Formula; Space group; System; Method; Result; experiment
RbAu4In2; I4/mcm; -; r2SCAN meta-GGA; "cell parameter a 8.992 Å; c lattice constant 8.262 Å"; a = 8.835, c = 8.274 Å (293 K, diffraction)
Si3GeO8; C2; -; r2SCAN meta-GGA; "cell parameter a 7.053 Å; lattice constant b 7.044 Å; c lattice constant 6.922 Å"; -
ZnO; F-43m; Hg_Zn defect, 1 in every 16 substituted; DFT (PBE); "cell parameter a 4.667 Å; ⟨d_NN⟩ (dopant site, 4-fold coordination) 2.269 Å; ΔV/V (per-atom volumes) 2.508 %"; -
Fe3Ga; P4/mmm; Sn_Ga defect, -0.75% (001) epitaxial strain, dopant fraction 1/8; DFT (PBEsol); "cell parameter a 3.591 Å; c lattice constant 3.663 Å; ⟨d_NN⟩ (dopant site, 12-fold coordination) 2.612 Å; ΔV/V (per-atom volumes) 1.520 %"; -
beta-PbF2; -; Sb_Pb defect, 1 in every 8 substituted; r2SCAN meta-GGA; "cell parameter a 5.967 Å; ⟨d_NN⟩ (dopant site, 8-fold coordination) 2.750 Å; ΔV/V (per-atom volumes) 2.455 %"; -
InGa2P3; P3m1; Pb substituting for Ga (site 1 of 2), 1 in 8; DFT (PBEsol); "cell parameter a 4.006 Å; c lattice constant 9.784 Å; ⟨d_NN⟩ (dopant site, 4-fold coordination) 2.647 Å; ΔV/V (per-atom volumes) 3.900 %"; -
ScInN2; P4/mmm; Co_In defect, 1 in every 8 substituted; DFT (PBEsol); "cell parameter a 3.193 Å; c lattice constant 4.558 Å; ⟨d_NN⟩ (dopant site, 6-fold coordination) 2.134 Å; ΔV/V (per-atom volumes) -2.677 %"; -
Ba2FeTaO6; P4/mmm; N_O defect (next to 1 Fe and 1 Ta), 8.33% N substitution; DFT (PBEsol); "cell parameter a 4.020 Å; c lattice constant 8.031 Å; ⟨d_NN⟩ (dopant site, 2-fold coordination) 1.907 Å; ΔV/V (per-atom volumes) -2.167 %"; -